Calculated properties

Within HSE06+D3, tetragonal Sn$_{2}$MoO$_{4}$ [P4$_{2}$/m] is found to have a magnetization M of 0.00 μB/atom.
Within r2SCAN+rVV10, ZrO(NO3)2 [P-1] is found to have a magnetization M of 0.00 μB/atom.
Within r2SCAN+rVV10, triclinic HfCO$_{4}$ [P-1] is found to have a magnetization M of 0.00 μB/atom.
Within r2SCAN meta-GGA, Y2RuO5 [I4/m] is found to have a magnetization M of 0.00 μB/atom.
Within r2SCAN meta-GGA, monoclinic In$_{2}$GeO$_{2}$ [P2/m] is found to have a magnetization M of 0.00 μB/atom.
Within r2SCAN meta-GGA, trigonal Mn$_{4}$Fe$_{5}$ [P-3m1] is found to have a magnetization M of 0.86 μB/atom.
Within r2SCAN+rVV10, monoclinic HgGe$_{2}$Bi$_{2}$ [P2$_{1}$/m] is found to have a magnetization M of 0.00 μB/atom.
monoclinic GaMoTe$_{2}$ [C2/m] was studied in r2SCAN+rVV10, where its magnetization M equals 0.00 μB/atom.
Within r2SCAN meta-GGA, orthorhombic ScAl$_{3}$C$_{3}$ [Pnma] is found to have a magnetization M of 0.00 μB/atom.
Within r2SCAN meta-GGA, ScZn2Ge3 [Pmm2] is found to have a magnetization M of 0.00 μB/atom.
Within r2SCAN meta-GGA, monoclinic BiGaO$_{3}$ [Pm] is found to have a magnetization M of 0.00 μB/atom.
Within r2SCAN meta-GGA, monoclinic NiFe$_{5}$B$_{16}$N$_{16}$S$_{6}$ [C2] is found to have a magnetization M of 0.00 μB/atom.
Within r2SCAN+U, rhombohedral Ba$_{2}$Ni$_{2}$O$_{5}$ [R32] is found to have a magnetization M of 0.00 μB/atom.
tetragonal Sr$_{2}$ScO$_{3}$ [P4/nmm] was studied in r2SCAN meta-GGA, where its magnetization M equals 0.00 μB/atom.
orthorhombic LiMg$_{2}$BiTe [I2$_{1}$2$_{1}$2$_{1}$] was studied in r2SCAN+rVV10, where its magnetization M equals 0.00 μB/atom.
Within r2SCAN meta-GGA, Ba2Y2S5 [P2/m] is found to have a magnetization M of 0.00 μB/atom.
cubic BiIrO$_{3}$ [Fd-3m] was studied in r2SCAN+rVV10, where its magnetization M equals 0.00 μB/atom.
monoclinic HfZnP [P2$_{1}$/m] was studied in r2SCAN+rVV10, where its magnetization M equals 0.00 μB/atom.
cubic AgReO$_{4}$ [F-43m] was studied in r2SCAN meta-GGA, where its magnetization M equals 0.00 μB/atom.
Within r2SCAN meta-GGA, rhombohedral MnAl$_{8}$B$_{18}$ [R-3m] (remark: the magnetic order is undecided) is found to have a magnetization M of 0.14 μB/atom.
orthorhombic CuGe$_{3}$ [Pmma] was studied in r2SCAN meta-GGA, where its magnetization M equals 0.00 μB/atom.
Er2MoO5 [P4/m] was studied in r2SCAN meta-GGA (remark: 4f moments left out), where its magnetization M equals 0.00 μB/atom.
Measurements on MnFeAl2 (alloy, Pm-3m) find a saturation moment per atom of 0.44 μB (2 K, SQUID). orthorhombic MnFeAl$_{2}$ [Pmmm] was studied in r2SCAN meta-GGA, where its magnetization M equals 0.00 μB/atom.
Within r2SCAN meta-GGA, monoclinic Pd$_{5}$Ag$_{2}$Si$_{3}$ [P2$_{1}$/m] is found to have a magnetization M of 0.00 μB/atom.
TiGe2N4 [Pnma] was studied in r2SCAN meta-GGA, where its magnetization M equals 0.00 μB/atom.
Within r2SCAN meta-GGA, Hf2GeO2 [Cmcm] is found to have a magnetization M of 0.00 μB/atom.
trigonal MoAl$_{4}$C$_{3}$ [P3m1] was studied in r2SCAN meta-GGA, where its magnetization M equals 0.00 μB/atom.
monoclinic Rb$_{6}$Cu$_{2}$Pd$_{7}$S$_{12}$ [P2/m] was studied in r2SCAN+rVV10, where its magnetization M equals 0.00 μB/atom.
cubic Sr$_{6}$ZrSe$_{8}$ [Fm-3m] was studied in r2SCAN meta-GGA, where its magnetization M equals 0.00 μB/atom.
Within r2SCAN meta-GGA, Sr2TiO3 [Immm] is found to have a magnetization M of 0.00 μB/atom.
S [P3121] was studied in r2SCAN+D4, where its magnetization M equals 0.00 μB/atom.
Within r2SCAN+rVV10, orthorhombic B$_{6}$As [Cmcm] is found to have a magnetization M of 0.00 μB/atom.